Simulation summary

WGeSi (space group Cm)
functional: DFT (r2SCAN)
minimum distance from Si to its nearest neighbors: 2.591 Å
maximum first-shell Si–neighbour separation r_max: 2.728 Å

tin disulfide, freestanding sheet, both in-plane lattice constants changed by +3%
functional: HSE06@PBE
calculated energy gap: 2.39 eV

Sb5GaN4As2 (space group P31m)
functional: DFT (r2SCAN)
softest optical mode frequency at q = 0 (negative if unstable): 42.94 cm⁻¹

BaSrRuTiO6 (space group F-43m)
functional: MACE-MPA-0 (machine-learned potential)
shear modulus (VRH average): 80.89 GPa
E_Hill: 209.4 GPa

body-centered cubic tungsten
functional: AM05
calculated energy gap: 0.00 eV
measured: band gap = 0 eV (a metal, no gap)

Ag2GeO3 (space group Cmc21), on the lattice of Na2GeO3
functional: DFT-PBEsol
remark: doubtful
density of electronic states g(E) within roughly 0.4 eV on either side of the Fermi level: 0.062 states/eV per atom

CaIn2Si2 (space group P4mm), [001] axis strained by +1.5%, remaining dimensions unchanged
functional: DFT (r2SCAN)
density of electronic states g(E) within roughly 0.2 eV on either side of the Fermi level: 0.143 states/eV per atom

cesium bismuthide (space group P63/mmc)
functional: revTPSS
remark: doubtful: it includes the strain energy of another functional's geometry
enthalpy of formation: -0.31 eV/atom

B2 IrAl (space group Pm-3m)
functional: PW91
density of electronic states g(E) within roughly 0.2 eV on either side of the Fermi level: 0.255 states/eV per atom
shear modulus (VRH average): 93.07 GPa
E_Hill: 246.3 GPa
elastic stiffness constant C11: 303.4 GPa
elastic stiffness constant C12: 197.0 GPa
elastic stiffness constant C44: 135.4 GPa

Ba2OI2 (space group Ibam), -2.25% biaxial strain in the (001) plane, other dimensions held
functional: PET-MAD-S 1.6 (machine-learned potential)
total energy per atom referenced to zero strain: 6.748 meV per atom
average in-plane normal stress (+ tensile, − compressive): -1.419 GPa

Ba2LaNbO6 (space group C2/m), -0.75% (010) biaxial strain
functional: DFT-PBEsol
total energy per atom referenced to zero strain: 1.451 meV per atom
average in-plane normal stress (+ tensile, − compressive): -1.792 GPa

InAl2Sb3 (space group P3m1)
functional: PBE+D3
calculated lowest direct band-gap energy E_dir: 0.828 eV

YSc3InN5 (space group Cm)
functional: DFT-PBE
CBM effective mass: 0.37 m_e

cadmium bromide (space group P-3m1)
functional: PBE+D3(BJ)
volume per atom: 29.2 Å3/atom

α-tin, 1.5 GPa
functional: GFN1-xTB (tight binding)
volume per atom: 33.6 Å3/atom
measured: Sn (Fd-3m) at ambient pressure: volume = 34.19 Å³/atom (diffraction)

ordered Zn0.5Hg0.5Te (space group R3m), +2% (0001) biaxial strain
functional: LDA+U
softest optical mode frequency at q = 0 (negative if unstable): 27.70 cm⁻¹

CrNi4Tl (space group P3m1)
functional: DFT-PBE
volume per atom: 13.2 Å3/atom

Zr2FeNi3 (space group R-3m)
functional: EAM (force field)
shear modulus (VRH average): 73.22 GPa
E_Hill: 190.9 GPa
elastic stiffness constant C11: 281.5 GPa
elastic stiffness constant C12: 115.2 GPa
elastic stiffness constant C13: 101.4 GPa
elastic stiffness constant C33: 263.2 GPa

YSc2InN4 (space group I-4m2)
functional: DFT-PBEsol
softest optical mode frequency at q = 0 (negative if unstable): 138.7 cm⁻¹

bcc vanadium, 7.5 GPa
functional: DFT-PBE
density of electronic states g(E) within roughly 0.2 eV on either side of the Fermi level: 1.714 states/eV per atom
average electron speed at the Fermi level: 4.084 10⁵ m/s

EuRu2GaAs (space group I4mm), +0.75% (001) biaxial strain
functional: DFT-PBE
volume per atom: 19.0 Å3/atom

AlB7As8 (space group Imm2)
functional: DFT (LDA)
directional harmonic mean hole mass ⟨1/mh*⟩⁻¹: 0.694 m_e

AgCuNiSn (space group Pmn21)
functional: MS2
density of electronic states g(E) within roughly 0.2 eV on either side of the Fermi level: 0.434 states/eV per atom

Ta4Nb4SiCN4 (space group C222), -4.5% biaxial (001) strain at constant perpendicular cell length
functional: DFT-PBEsol
density of electronic states g(E) within roughly 0.4 eV on either side of the Fermi level: 0.378 states/eV per atom
total energy per atom referenced to zero strain: 115.3 meV per atom
average in-plane normal stress (+ tensile, − compressive): -35.71 GPa

ZrPtSi (space group F-43m), -1.5% (001) biaxial strain
functional: PET-MAD-S 1.6+D3(BJ) (machine-learned potential)
volume per atom: 18.5 Å3/atom
measured: unstrained ZrPtSi (Pnma): volume = 16.17 Å³/atom (295 K, diffraction)

Cu5NiSn2 (space group Pmm2), under uniaxial strain of -0.8% in the [010] direction
functional: DFT (LDA)
calculated energy gap: 0.00 eV

Cd2MgS3 (space group P3m1)
functional: DFT-PBEsol
softest optical mode frequency at q = 0 (negative if unstable): 38.73 cm⁻¹
one-third of the trace of the high-frequency dielectric tensor: 5.466
isotropically averaged refractive index n(λ → ∞): 2.338

Sr2HfTiO6 (space group Amm2), under uniaxial strain of -1% in the [010] direction
functional: DFT-PBE
maximum first-shell O–neighbour separation r_max: 2.087 Å
average strain perpendicular to the loading direction: 0.245 %

SrSnO2 (space group P4mm)
functional: DFT (LDA)
CBM effective mass: 0.32 m_e

WMo3S8 (space group Cm), -2% uniaxial strain along [010]
functional: PBE+D3(BJ)
maximum first-shell W–neighbour separation r_max: 2.406 Å
average strain perpendicular to the loading direction: 0.424 %

TlScS2 (space group P63/mmc)
functional: DFT-PBEsol
shear modulus (VRH average): 32.18 GPa
E_Hill: 81.28 GPa
elastic stiffness constant C11: 97.16 GPa
elastic stiffness constant C12: 32.97 GPa
elastic stiffness constant C13: 35.35 GPa

Sn2GeC (space group P-4m2)
functional: vdW-DF2
volume per atom: 25.9 Å3/atom